First-principles data

formula & symmetry & system & theory & remark & result & expt. \\
\hline
Y2O3 & R-3c & - & DFT (r2SCAN) & - & elastic constant C$_{44}$ 68.35 GPa; highest Γ-point phonon frequency of the simulation cell 585.9 cm^-1; Poisson's ratio (Voigt–Reuss–Hill average) 0.304; polycrystalline longitudinal elastic wave velocity v$_l$ 6.790 km/s; transverse sound velocity v$_t$ of the polycrystalline aggregate 3.601 km/s; Debye temperature from elastic wave velocities 490.6 K & Y2O3 (Ia-3): Poisson's ratio 0.3 (polycrystal, 99.99% dense, ultrasonic pulse-echo), longitudinal speed of sound 6.876 km/s (polycrystal, 99.99% dense, ultrasonic pulse-echo), Debye temperature 451 K; Y2O3 (cubic, Ia-3): transverse speed of sound 3.609 km/s (polycrystal, 298 K, resonance) \\
NiAlAs & F-43m & - & RPA@r²SCAN & - & enthalpy of formation -0.4 eV/atom & - \\
wurtzite MgSe & P63mc & -2.4% biaxial strain in the (10-10) plane & G0W0+BSE & - & refractive index at 589 nm including excitonic effects 2.243 & unstrained MgSe (rock salt, Fm-3m): refractive index 2.44 (at 589 nm) \\
KMgAuSe$_2$ & P2/c, monoclinic & - & hybrid DFT (HSE06) & - & cell volume per atom 28 A^3/atom & - \\
Bi$_2$O$_2$Te & I4/mmm, tetragonal & -1.6% biaxial strain in the (001) plane & DFT-LDA & - & DOS near E$_F$ (about ±0.2 eV) 0.075 states/eV per atom & - \\
K3AlP2 & Ibam & +0.8% biaxial strain in the (001) plane & DFT (r2SCAN) & - & lowest zone-centre optic mode frequency (negative when imaginary) 65.60 cm^-1 & - \\
Co$_3$Ge & I4/mmm, tetragonal & - & N12 & - & net spin moment 0.6 Bohr magnetons per atom & - \\
MoNi$_3$Al$_2$ & P4/mmm, tetragonal & - & PET-OMat-S (machine-learned potential) & - & cell volume per atom 12 A^3/atom & - \\
Cs3NaW2O8 & P-3m1 & - & MGGAC & doubtful & conduction-band effective mass 4.72 m_e & - \\
AgCuZn$_4$ & P4/mmm, tetragonal & - & r²SCAN+D3(BJ) & - & enthalpy of formation 0.1 eV/atom & - \\
bismuthinite (Bi2S3) & Pnma & - & MACE-MPA-0+D3(BJ) (machine-learned potential) & - & cell volume per atom 24 A^3/atom & volume 25.35 Å³/atom (diffraction) \\
PbNb$_2$O$_6$ & C2/m, monoclinic & - & vdW-DF2 & - & enthalpy of formation -2.8 eV/atom & - \\
Ti2Ga & P63/mmc & - & DFT-LDA & - & DOS near E$_F$ (about ±0.2 eV) 1.111 states/eV per atom & - \\
Ca5NbO6 & C2/m & +2.4% uniaxial strain along [100], other dimensions held & DFT (PBEsol) & - & mean NN distance 2.283 Å; minimum first-shell distance around Ca 2.332 Å; largest Ca–ligand distance in the first coordination shell 2.487 Å & - \\
Au$_3$AgZn$_4$ & R$\bar{3}$m, rhombohedral & +1.12% shear strain between [0001] and [11-20] & DFT (PBEsol) & - & calculated band gap 0.0 eV & - \\
AgInTe$_2$ & P$\bar{4}$m2, tetragonal & - & DFT (r2SCAN) & - & calculated smallest valence-to-conduction band gap at the same k-point 0.247 eV & AgInTe2 (I-42d): smallest direct gap 1.12 eV (300 K, absorption) \\